Calculated properties

PBEsol gives tetragonal Pb2SSe in I41/amd a theoretical smallest direct gap of 0.163 eV. Experiment gives PbS0.5Se0.5 (alloy, Fm-3m) a band gap of 0.33 eV (300 K).